First-principles data

At the optB88-vdW level, orthorhombic magnesium cadmium telluride MgCdTe2 (space group Pmc21) shows a computed VBM–CBM gap of 1.42 eV.

At the HSEsol level, trigonal Ga3N2As (space group P3m1) shows a computed VBM–CBM gap of 0.00 eV.

According to r2SCAN0, orthorhombic Ga2PSb (space group Pmc21) has a computed VBM–CBM gap of 1.71 eV.

According to HSE06, tetragonal intermetallic Fe2CoMn2Ni (space group P4mm) (remark: doubtful: it relaxed to a cell whose proportions differ from the given one's by over 8%) has a computed VBM–CBM gap of 0.00 eV.

At the PBEsol level, monoclinic Y2Ag2Se3S (space group Cm) shows a computed VBM–CBM gap of 1.59 eV.

At the BLYP level, cubic intermetallic Mo6CoCu (space group Pm-3) shows a computed VBM–CBM gap of 0.00 eV.

According to HSE06, L12 TaRh3 (space group Pm-3m) (+2.4% uniaxial strain along [001]) has a computed VBM–CBM gap of 0.00 eV.

At the PBEsol+U level, rhombohedral BiFeO3 (space group R3c) shows a computed VBM–CBM gap of 2.51 eV.

At the HSE06 level, tetragonal AgSbF4 (space group P4/mmm) shows a computed VBM–CBM gap of 3.13 eV.

In the lab, unstrained Ag2CdSiS4 (Pmn21) shows a band gap of 2.56 eV (powder, diffuse reflectance). According to B1WC, wurtz-stannite Ag2CdSiS4 (-0.8% (010) biaxial strain) has a computed VBM–CBM gap of 2.14 eV.

At the TASK level, Ga4Te3Se (space group P3m1) (+1.5% shear strain between [0001] and [11-20]) shows a computed VBM–CBM gap of 1.35 eV.

At the PBEsol level, Pb2SnS2Te (space group P-3m1) (at 4 GPa) shows a computed VBM–CBM gap of 0.00 eV.

At the HSE06 level, tetragonal intermetallic ReAlSn (space group I4mm) shows a computed VBM–CBM gap of 0.94 eV.

At the HSE12s level, cubic intermetallic ScAlIn (space group F-43m) shows a computed VBM–CBM gap of 0.00 eV.

According to HSE06, TiTaW2Mo4 (space group R-3m) has a computed VBM–CBM gap of 0.00 eV.

According to N12-SX, rhombohedral potassium sodium gold arsenide KNa2Au3As2 (space group R-3m) has a computed VBM–CBM gap of 0.56 eV.

At the HSE06 level, trigonal gallium aluminum nitride GaAlN2 (space group P3m1) (-1.2% (10-10) biaxial strain) shows a computed VBM–CBM gap of 4.33 eV.

At the HSE06 level, orthorhombic nickel oxide Ni3O4 (space group Cmmm) (remark: not the ground state; doubtful: it relaxed to a cell whose proportions differ from the given one's by over 8%) shows a computed VBM–CBM gap of 0.00 eV.

In experiments on unstrained CrSi2 (P6222), the band gap is 0.3 eV (approximate). According to revM06, orthorhombic chromium silicide CrSi2 (space group Fddd) (+1% (001) biaxial strain) has a computed VBM–CBM gap of 2.08 eV.

According to rMS-RPBEl, rhombohedral scandium indium aluminum nitride Sc2InAlN4 (space group R-3m) (-0.75% (0001) biaxial strain) has a computed VBM–CBM gap of 1.64 eV.

At the PBEsol level, tetragonal Y5AsSb4 (space group I4/mmm) shows a computed VBM–CBM gap of 0.00 eV.

At the DD-RSH-CAM level, Rb2PtO2 (space group Immm) shows a computed VBM–CBM gap of 4.79 eV.

According to HISS, orthorhombic intermetallic Ni3Pd3In2Sn4 (space group Imm2) has a computed VBM–CBM gap of 0.00 eV.

In the lab, GeTe (R3m) shows an optical gap of 0.8 eV (crystalline, approximate absorption edge, probably Burstein-shifted above the true gap). At the HISS+SOC level, orthorhombic GeTe (space group Cmcm) shows a computed VBM–CBM gap of 0.00 eV.